{"compound": "ZrSb2", "space_group": "#140", "observed": "ZrSb2 (Pnnm): volume = 24.13 Å³/atom (diffraction)", "method": "vdW-DF-C09", "volume [Å³/atom]": 24.2}
{"compound": "Nb2V", "space_group": "#139", "method": "HSE06", "remark": "without LO-TO splitting", "top optical phonon [cm-1]": 204}